DFT results

| formula | case | functional | mean atomic volume [Å³/atom] | experiment |
|---|---|---|---|---|
| hexagonal zinc monoselenide | input structure: wurtzite (B4) | r2SCAN meta-GGA | 23 | volume 22.39 Å³/atom (diffraction) |